Calculated properties

With AM05, we obtain for BaVAs<sub>2</sub>O<sub>8</sub> (C2/m) (at 15 GPa) a near-Fermi-level density of states (DOS, window half-width ≈ 0.4 eV) of 0.217 states/eV per atom, a near-E<sub>F</sub> spin polarization of 95.91 % and a maximum site-projected spin moment of 0.925 Bohr magnetons.
Calculations on Sc4CoCu3 (P4/mmm) (-3.6% biaxial strain in the (001) plane, other dimensions held) with DFT (LDA) yield a near-Fermi-level density of states (DOS, window half-width ≈ 0.2 eV) of 0.762 states/eV per atom and a ⟨σ<sub>∥</sub>⟩ (tension positive) of -10.55 GPa.
Calculations on FeCo8 (I4/mmm) (-1% uniaxial strain along [110]) with SevenNet-l3i5 (machine-learned potential) yield a V/N of 11.0 Å³ per atom.
With MACE-MPA-0 (machine-learned potential), we obtain for Na<sub>2</sub>AlFeO<sub>4</sub> (P2/m) a Voigt–Reuss–Hill shear modulus of 73.64 GPa, a Hill-averaged Young's modulus of 182.9 GPa, a highest Γ-point phonon frequency of the simulation cell of 533.9 1/cm, an isotropic Poisson ratio (VRH) of 0.242, a polycrystalline P-wave velocity of 7.525 km/s and a polycrystalline transverse sound velocity of 4.391 km/s.
With MACE-MPA-0 (machine-learned potential), we obtain for CsLuCdS<sub>3</sub> (Cmcm) a bulk modulus K of 23 GPa.
Calculations on BiTeSe3 (P21/m) (at 2 GPa) with hybrid DFT (HSE06) yield a calculated E<sub>g</sub> of 0.00 eV.
With r²SCAN+rVV10, we obtain for 1T-NbSe2 (P-3m1) (+2.4% uniaxial strain along [11-20]) a near-Fermi-level density of states (DOS, window half-width ≈ 0.2 eV) of 0.626 states/eV per atom, an average electron speed at the Fermi level of 4.375 10⁵ m/s, an energy difference ΔE with respect to the unstrained lattice of 4.612 meV per atom and a σ<sub>uniaxial</sub> (tensile > 0) of 2.802 GPa.
With hybrid DFT (HSE06), we obtain for Sc2Pb3Ge (Pm) a near-Fermi-level density of states (DOS, window half-width ≈ 0.2 eV) of 0.433 states/eV per atom.
Calculations on Ti<sub>3</sub>Nb<sub>2</sub>V<sub>2</sub>N<sub>7</sub> (R3m) (at 5 GPa) with DFT-PBEsol yield a V/N of 9.3 Å³ per atom.
With mBEEF, we obtain for CS<sub>14</sub> (R-3m) a directionally averaged hole effective mass (harmonic mean) of 2.754 m_e.
Calculations on half-Heusler TiNiGe (F-43m) with SCAN yield an E<sub>form</sub> of -0.82 eV per atom.
Calculations on Ti2MoNi (P4/mmm) with DFT-PBEsol (remark: without LO-TO splitting) yield a highest-frequency Γ mode without LO–TO splitting of 309 1/cm.
With DFT (LDA), we obtain for ordered In<sub>0.2</sub>Al<sub>0.8</sub>P<sub>0.4</sub>As<sub>0.6</sub> (I-4m2) (remark: without LO-TO splitting) a highest-frequency Γ mode without LO–TO splitting of 443 1/cm.
With DFT (LDA), we obtain for Sc<sub>5</sub>GeSeS<sub>4</sub> (C2/m) (+1.2% biaxial strain in the (010) plane) a near-Fermi-level density of states (DOS, window half-width ≈ 0.4 eV) of 0.235 states/eV per atom.
Calculations on HfS<sub>2</sub> (P-3m1) (on the lattice of HfSe2) with optB88-vdW yield a calculated smallest direct gap of 1.991 eV.
As measured, Sr3GeO (Pnma) at ambient pressure has a volume of 25.73 Å³/atom (diffraction). Calculations on Sr3GeO (Pnma) (at 6 GPa) with DFT-PBEsol yield a V/N of 22.9 Å³ per atom.
Measurements on C6H4S4 (P21/c) find a volume of 13.96 Å³/atom (150 K, diffraction). Calculations on C6H4S4 (P21/c) with HSE06+D3 yield a V/N of 14.3 Å³ per atom.
With DFT (r2SCAN), we obtain for Rb4NaLiB2P4 (Cm) a ρ<sub>calc</sub> of 2.545 g cm⁻³, an average nearest-neighbor distance of 2.436 Å, an a of 12.34 Å, a length of lattice vector b of 5.115 Å, a unit-cell parameter c of 12.23 Å and a β (conventional cell) of 119.1 deg.
Calculations on MgCdZnTe<sub>3</sub> (P6<sub>3</sub>mc) with DFT-PBEsol yield a Debye temperature derived from elastic moduli of 179.9 K.
Calculations on Ga7N5P2 (I-4m2) with PET-MAD-S 1.6 (machine-learned potential) yield a V/N of 13.5 Å³ per atom.
With DFT-PBEsol, we obtain for Bi<sub>2</sub>TaPO<sub>8</sub> (P2/c) a V/N of 14.3 Å³ per atom.
In experiments on MnGa4 (Im-3m), the ordered moment is 0.8 μB (for Mn, at 1.5 K, by neutron powder diffraction, on a polycrystal). Calculations on MnGa<sub>4</sub> (Im-3m) (+1% biaxial strain in the (110) plane) with DFT (LDA) (remark: not the ground state) yield a near-Fermi-level density of states (DOS, window half-width ≈ 0.2 eV) of 0.591 states/eV per atom, a near-E<sub>F</sub> spin polarization of 19.56 %, a maximum site-projected spin moment of 0.266 Bohr magnetons, an energy difference ΔE with respect to the unstrained lattice of 2.385 meV per atom and a ⟨σ<sub>∥</sub>⟩ (tension positive) of 2.340 GPa.
With DFT-PBEsol, we obtain for 3R-CuInO<sub>2</sub> (remark: doubtful) a directionally averaged hole effective mass (harmonic mean) of 3.409 m_e.
With vdW-DF-cx, we obtain for K2AlH5 (P4/mmm) an elastic stiffness coefficient c<sub>13</sub> of 10.36 GPa, an elastic stiffness coefficient c<sub>33</sub> of 68.19 GPa, an elastic stiffness coefficient c<sub>44</sub> of 18.18 GPa, an isotropic Poisson ratio (VRH) of 0.200, a polycrystalline P-wave velocity of 5.387 km/s and a polycrystalline transverse sound velocity of 3.298 km/s.